Calculations on the (112̄0) surface of YAgZnAs₂ [P3m1] (slab: large) with the study of adsorption in HSE06+D4 (starting from r2SCAN's structures) yield a ΔE_ads(CO) at the HSE06-D4 level of -0.65 eV.
Calculations on ordered K₀.₂₅Na₀.₇₅Mg₀.₈₇₅Zn₀.₁₂₅H₃ [R3̄] with DFT (r2SCAN) yield a bulk modulus of 41 GPa.
Calculations on NiAs₂O₆ [P3̄1m] with hybrid DFT (HSE06) yield a V/N of 9.7 Å^3/atom.
Calculations on the (001) surface of ZrPt₅Al [P4/mmm] with DFT (r2SCAN) yield a work function Φ of 4.58 eV.
Calculations on the (100) surface of Ba3GeO5 [P4/ncc] with DFT (r2SCAN) yield a surface energy σ of 0.73 J/m^2.
Calculations on Sc4TiN4 [I4/m] with DFT (r2SCAN) yield a bulk modulus of 178 GPa.
With r2SCAN+rVV10, we obtain for the (110) surface of ordered TaPtIn₀.₇₅Ga₀.₂₅ [P4̄3m] a surface energy σ of 2.39 J/m^2.
With the study of a defect in DD-RSH-CAM (with r2SCAN's lattice and size correction), we obtain for interstitial H in Zn₂AlO₃F [P4₁] a DD-RSH-CAM donor level of Hi below the conduction band minimum of 1.17 eV, a defect acceptor ionization energy EA − EV from DD-RSH-CAM of 5.00 eV, a min(ET − EV, EC − ET) for the deepest defect level in DD-RSH-CAM of 1.17 eV and a ΔE_form(H_i, q = +1, EF = E_VBM) from DD-RSH-CAM with a H₂(g) reservoir of -2.81 eV.
Calculations on YBiThTe₂ [R3m] with r2SCAN+D4 yield a V/N of 36.9 Å^3/atom.
Calculations on mullite-type Bi₂Al₄O₉ with G₀W₀@r2SCAN (with r2SCAN's spin-orbit coupling added) yield a calculated direct QP gap (G₀W₀+SOC) of 4.70 eV and a calculated energy difference between the lowest direct and fundamental quasiparticle gaps (G₀W₀ including spin–orbit coupling) of 0.00 eV.
With r2SCAN+rVV10, we obtain for InSe [P3m1] a bulk modulus of 22 GPa. In the lab, InSe (3-layer polytype, R3m) shows a bulk modulus of 24 GPa (single crystal, single-crystal X-ray diffraction under pressure).
With r2SCAN+rVV10, we obtain for ordered CaTe₀.₅Se₀.₅ [P6₃/mmc] a ΔHf of -2.06 eV atom⁻¹.
With r2SCAN+rVV10, we obtain for the (001) surface of NaSr₂BiTe [P4/nmm] a surface energy σ of 0.41 J/m^2.
Calculations on ThNi₃ [Immm] with r2SCAN+rVV10 yield a DOS(EF) of 0.882 per eV per atom.
With r2SCAN+rVV10, we obtain for BaLaH₂OCl [P4/nmm] a shear elastic modulus of 33 GPa and a tensile modulus of 82 GPa.
Calculations on Bi₃SbSe₆ [P2₁/m] with r2SCAN+rVV10 yield a ΔHf of -0.38 eV atom⁻¹.
Calculations on Rh₄GeAs₃ [Pm] with DFT (r2SCAN) yield a magnetization M of 0.00 μB/atom.
Calculations on the (110) surface of RePt₂ [Immm] with DFT (r2SCAN) yield a surface energy σ of 1.92 J/m^2.
With DFT (r2SCAN), we obtain for MgGe₂₈MoTe₆Se₂₄ [P1] a bulk modulus of 24 GPa.
Calculations on Dy₂CF₂ [R3̄m] with r2SCAN+rVV10 yield a bulk modulus of 60 GPa.
Calculations on Ba₁₆OTe₁₅ [Im3̄m] with r2SCAN+rVV10 yield a magnetization M of 0.00 μB/atom.
Calculations on Ti₄SiB₇ [Cmcm] with DFT (PBEsol) yield a ΔHf of -1.03 eV atom⁻¹.
Calculations on La₂NF [I4₁/amd] with DFT (r2SCAN) yield a ΔHf of -2.19 eV atom⁻¹.
Calculations on AgCu₄I₅ [I4̄] with HSE06 with spin-orbit coupling yield a calculated band gap of 2.31 eV.